{"compound": "In2GaAlN4", "space_group": "I-4", "system": "neutral Al-on-In antisite (site 1 of 2), 32-atom cell", "method": "GGA-PBE", "computed maximum bandgap in the neighbourhood of the Fermi energy [eV]": 1.247, "computed E_LUMO − E_HOMO [eV]": 1.247}
{"compound": "Ga2Al2GeO8", "space_group": "C2/m", "method": "DFT-LDA", "computed maximum bandgap in the neighbourhood of the Fermi energy [eV]": 2.701, "computed E_LUMO − E_HOMO [eV]": 2.701}
{"compound": "ZnTlGaO4", "space_group": "R3m", "system": "neutral Tl-on-Ga antisite, 28-atom cell", "method": "HSE06@PBE", "computed maximum bandgap in the neighbourhood of the Fermi energy [eV]": 1.841, "computed E_LUMO − E_HOMO [eV]": 1.841}
{"compound": "InAlO₃", "space_group": "No. 161", "method": "MS2", "computed maximum bandgap in the neighbourhood of the Fermi energy [eV]": 2.874, "computed E_LUMO − E_HOMO [eV]": 2.874}
{"compound": "GaAl5P6", "space_group": "Cm", "method": "HSE06@PBE", "computed maximum bandgap in the neighbourhood of the Fermi energy [eV]": 2.743, "computed E_LUMO − E_HOMO [eV]": 2.743}
{"compound": "Cu₂InAlO₄", "space_group": "No. 12", "system": "substitutional palladium on the copper site, Pd doping level: 25%", "method": "r2SCAN+rVV10", "computed maximum bandgap in the neighbourhood of the Fermi energy [eV]": 0.203, "computed E_LUMO − E_HOMO [eV]": 0.153}
{"compound": "Al₂PSb", "space_group": "No. 115", "method": "HSE", "computed maximum bandgap in the neighbourhood of the Fermi energy [eV]": 1.268, "computed E_LUMO − E_HOMO [eV]": 1.268}
{"compound": "cadmium selenide", "space_group": "No. 36", "system": "biaxially strained by -0.8% in the (112̄0) plane", "experiment": "unstrained CdSe (phase not stated): band gap = 1.74 eV (direct, approximate)", "method": "HSE03", "computed maximum bandgap in the neighbourhood of the Fermi energy [eV]": 1.443, "computed E_LUMO − E_HOMO [eV]": 1.443}
{"compound": "RbNaH₂O₂", "space_group": "No. 6", "system": "substitutional cesium on the rubidium site, 1 out of 6", "method": "HSE06@PBE", "computed maximum bandgap in the neighbourhood of the Fermi energy [eV]": 4.214, "computed E_LUMO − E_HOMO [eV]": 4.214}
{"compound": "disodium phosphate", "space_group": "No. 4", "system": "substitutional chlorine on the oxygen site (site 4 of 4), 1 out of 16", "method": "HSE06@PBE", "computed maximum bandgap in the neighbourhood of the Fermi energy [eV]": 2.051, "computed E_LUMO − E_HOMO [eV]": 2.011, "net spin magnetic moment per cell [μB]": 1, "maximum local spin moment [μB]": 0.246}
{"compound": "MgSiO3", "space_group": "R3c", "system": "F substituting for O, 1 in 24", "experiment": "undoped MgSiO3 (enstatite, Pbca): band gap = 8.8 eV (300 K, normal-incidence specular reflectance)", "method": "mBJ", "computed maximum bandgap in the neighbourhood of the Fermi energy [eV]": 3.554, "computed E_LUMO − E_HOMO [eV]": 2.523}
{"compound": "alane", "space_group": "No. 58", "experiment": "AlH3 (R-3c): optical gap = 3.72 eV (powder, UV-vis diffuse reflectance absorption edge)", "method": "PBE+D3(BJ)", "computed maximum bandgap in the neighbourhood of the Fermi energy [eV]": 3.252, "computed E_LUMO − E_HOMO [eV]": 3.252}
{"compound": "CsK₃Br₄", "space_group": "No. 229", "system": "substitutional selenium on the bromine site, Se doping level: 25%", "method": "WC", "computed maximum bandgap in the neighbourhood of the Fermi energy [eV]": 2.475, "computed E_LUMO − E_HOMO [eV]": 0.000}
{"compound": "delafossite AgRhO₂", "experiment": "band gap = 1.7 eV (powder, diffuse reflectance)", "method": "PBEsol+U", "computed maximum bandgap in the neighbourhood of the Fermi energy [eV]": 0.358, "computed E_LUMO − E_HOMO [eV]": 0.358}
{"compound": "Ga2SeS", "space_group": "R3m", "system": "Cd substituting for Ga (next to 1 Ga and 3 S), 7.14% Cd", "method": "DFT-LDA", "computed maximum bandgap in the neighbourhood of the Fermi energy [eV]": 0.762, "computed E_LUMO − E_HOMO [eV]": 0.000}
{"compound": "W₄Se₅Te₃", "space_group": "No. 6", "method": "r2SCAN+rVV10", "computed maximum bandgap in the neighbourhood of the Fermi energy [eV]": 1.015, "computed E_LUMO − E_HOMO [eV]": 1.015}
{"compound": "Ag₄SO", "space_group": "No. 215", "system": "substitutional nitrogen on the oxygen site, 1 out of 4", "method": "r²SCAN", "computed maximum bandgap in the neighbourhood of the Fermi energy [eV]": 0.981, "computed E_LUMO − E_HOMO [eV]": 0.000}
{"compound": "Si9Ge3N16", "space_group": "P1", "system": "neutral Ge-on-Si antisite (site 9 of 9), 28-atom cell", "method": "PBE0@PBE", "computed maximum bandgap in the neighbourhood of the Fermi energy [eV]": 5.943, "computed E_LUMO − E_HOMO [eV]": 5.943}
{"compound": "MgZn₂S₃", "space_group": "No. 160", "system": "substitutional indium on the zinc site (site 3 of 4), 1 out of 16", "method": "HSE03", "computed maximum bandgap in the neighbourhood of the Fermi energy [eV]": 2.469, "computed E_LUMO − E_HOMO [eV]": 0.000}
{"compound": "CdHgSe₂", "space_group": "No. 156", "method": "r2SCAN0", "computed maximum bandgap in the neighbourhood of the Fermi energy [eV]": 1.522, "computed E_LUMO − E_HOMO [eV]": 1.522}
{"compound": "Sb4SSe2Te3", "system": "Bi substituting for Se (6-fold site) in a sheet, 1 in 4", "method": "GGA-PBE", "remark": "doubtful: the moment doesn't fit the electron count, so bands are partly filled on this k-mesh", "computed maximum bandgap in the neighbourhood of the Fermi energy [eV]": 0.289, "computed E_LUMO − E_HOMO [eV]": 0.000}
{"compound": "Al2SeS", "space_group": "P-6m2", "method": "PBE+D3", "computed maximum bandgap in the neighbourhood of the Fermi energy [eV]": 1.144, "computed E_LUMO − E_HOMO [eV]": 1.144}
{"compound": "zirconium dioxide", "space_group": "No. 12", "system": "neutral oxygen vacancy defect (site 2 of 4), 36-site supercell", "experiment": "ZrO2 (phase not stated): band gap = 5.8 eV (gate oxide)", "method": "PBE0@PBE", "computed maximum bandgap in the neighbourhood of the Fermi energy [eV]": 4.153, "computed E_LUMO − E_HOMO [eV]": 2.739}
{"compound": "Al₃Ga₂P₃As₂", "space_group": "No. 8", "method": "HSE06@PBE", "computed maximum bandgap in the neighbourhood of the Fermi energy [eV]": 1.914, "computed E_LUMO − E_HOMO [eV]": 1.914}